| crystal | symmetry | system | experiment | method | remark | result |
|---|---|---|---|---|---|---|
| monoclinic In₂SSe₂ | Cc | - | - | r2SCAN | - | density ρ 4.773 g/cm3; mean nearest-neighbour distance 2.495 angstrom; unit cell dimension a 12.27 angstrom; b lattice parameter 7.079 angstrom; unit-cell edge length c 7.872 angstrom; angle β between the conventional lattice vectors a and c 121.3 deg |
| Nb2Ru | I4/mmm | - | - | LDA | - | mean atomic volume 15.8 Å3/atom |
| orthorhombic GaInNSb | Pmn2₁ | - | - | r2SCAN | - | density of electronic states g(E) within roughly 0.2 eV on either side of the Fermi level 0.246 states/eV per atom |
| trigonal PbSnSi₂Te₆ | P312 | - | - | r²SCAN+rVV10+SOC | - | mean atomic volume 32.6 Å3/atom |
| tetragonal GaIn₂P₃ | I-4m2 | - | - | HSE06 | - | calculated VBM–CBM gap 1.66 eV |
| SrMgInZn | R3m | on the lattice of SrMgAgZn | - | r2SCAN | - | mean nearest-neighbour distance 2.917 angstrom; ⟨d⟩ from the In site to its 10 NNs 3.129 angstrom |
| rhombohedral AlRu₂Mn | R-3m | - | - | N12 | - | density of electronic states g(E) within roughly 0.4 eV on either side of the Fermi level 0.464 states/eV per atom; largest on-site spin moment 2.305 Bohr magnetons |
| rhombohedral SnMgPb₃Te₅ | R3m | - | - | r2SCAN | - | unit cell dimension a 4.512 angstrom; unit-cell edge length c 55.60 angstrom; density ρ 7.130 g/cm3; mean nearest-neighbour distance 3.165 angstrom |
| orthorhombic ordered Ba₀.₅Sr₀.₅PdSiGe₂ | Amm2 | - | - | PBEsol | - | mean atomic volume 20.0 Å3/atom |
| rhombohedral bismuth(III) telluride | R-3c | - | Bi2Te3 (R-3m): volume 33.87 Å³/atom (diffraction) | r2SCAN | - | mean atomic volume 38.4 Å3/atom |
| rhombohedral ScSbNi₂O₆ | R3 | (11-20) in-plane biaxial strain of -1% | - | HSE06 | not the ground state | calculated VBM–CBM gap 4.25 eV |
| tetragonal PdV₈ | I4/mmm | - | - | BLYP | - | density of electronic states g(E) within roughly 0.2 eV on either side of the Fermi level 1.039 states/eV per atom |
| tetragonal tungsten digermanide | I4/mmm | [100] axis strained uniaxially by +1.5% | - | r2SCAN | without LO-TO splitting | highest optical phonon frequency at Γ 271 1/cm |
| rhombohedral Cd₅PbTe₅S | R3 | - | - | r2SCAN | - | effective mass of electrons 0.18 m₀ |
| cubic MgBa₂TeO₆ | Fm-3m | - | - | HSE06+BSE | - | n at 589 nm including e–h interaction 2.006 |
| As3AlN3Sb | Cm | - | - | rev-vdW-DF2 | doubtful: it includes the strain energy of another functional's geometry | E_f 0.20 eV atom⁻¹ |
| half-Heusler CaLiP | F-43m | - | - | PBEsol | - | static dielectric constant ε0 10.3 |
| orthorhombic MoZrSi | Fmmm | - | - | vdW-DF3-opt2 | - | mean atomic volume 16.3 Å3/atom |
| tetragonal AlAg₅ | P4/mmm | - | - | WC | - | density of electronic states g(E) within roughly 0.2 eV on either side of the Fermi level 0.292 states/eV per atom |
| orthorhombic Ca₃GeF₂ | Cmcm | in the unit cell of Ca₃SnF₂ | - | PBE0 | without LO-TO splitting | highest optical phonon frequency at Γ 394 1/cm |
| cubic nickel monosilicide | Fm-3m | - | - | PBEsol+DMFT | - | largest local d moment surviving at long times in the paramagnet 0.024 Bohr magnetons; instantaneous d-shell moment (maximum over sites) 0.968 Bohr magnetons; mass enhancement factor 1.109 |
| rhombohedral W₂HfN₃ | R32 | - | - | optB88-vdW | doubtful: it includes the strain energy of another functional's geometry | E_f -0.89 eV atom⁻¹ |
| tetragonal ZnMnSe₂ | P-4m2 | - | - | r²SCAN+rVV10 | not the ground state | magnetic moment 1.25 Bohr magnetons per atom |
| Tl2Ga2Se3Te | R3m | +2.4% biaxial strain in the (0001) plane | - | BEEF-vdW | without LO-TO splitting | highest optical phonon frequency at Γ 244 1/cm |